Calculated properties

3R beta-CuCNS (R3m, no. 160) was studied in rev-vdW-DF2, where its V/N equals 17.2 Å^3/atom. When CuCNS (Pbca) is measured, the volume is 16.53 Å³/atom (diffraction). CsBH4 (F-43m) was studied in DFT (PBEsol), where its softest optical mode frequency at q = 0 (negative if unstable) equals 153.9 cm^-1, its direction-averaged optical dielectric constant equals 2.454, its orientationally averaged refractive index in the long-wavelength limit equals 1.567 and its linear birefringence (e-ray index minus o-ray index) equals 0.000. As measured, CsBH4 (Fm-3m) has a refractive index of 1.498 (at 589 nm). BAl6P6As (R3m, no. 160) was studied in B3LYP, where its V/N equals 20.1 Å^3/atom. Within DFT (LDA), Ba2PCl (R-3m) is found to have a calculated smallest direct gap of 0.827 eV. Within RPA@r2SCAN, Ga2CS (P-4m2, no. 115) is found to have an E_form of -0.31 eV/atom. HgZn2SeTe2 (Imm2, no. 44) was studied in BEEF-vdW, where its V/N equals 30.6 Å^3/atom. Within DFT (PBEsol), WMo2Ta (P4/mmm, no. 123) is found to have a bulk elastic modulus of 275 GPa. Within SCAN+rVV10, SnGeO4 (I-4m2, no. 119) (under biaxial strain of +2% in the (001) plane, other dimensions fixed) is found to have an energy difference ΔE with respect to the unstrained lattice of 9.808 meV atom⁻¹ and an average in-plane stress (tensile positive) of 7.414 GPa. ZnAl2SnSb4 (I-42m, no. 121) was studied in DFT (PBEsol), where its softest optical mode frequency at q = 0 (negative if unstable) equals 51.59 cm^-1. Within GFN1-xTB (tight binding), Sn4SiGe3 (Cm) is found to have a softest optical mode frequency at q = 0 (negative if unstable) of 17.94 cm^-1. Zr2RuRh (Fm-3m, no. 225) was studied in PET-OMAD-S (machine-learned potential) (remark: without LO-TO splitting), where its highest optical phonon frequency at Γ equals 212 cm^-1. BaNiO3 (P63mc) was studied in PBEsol+DMFT, where its largest screened d-shell local moment in the paramagnetic phase equals 0.015 μB and its largest unscreened (instantaneous) d-shell local moment equals 1.181 μB.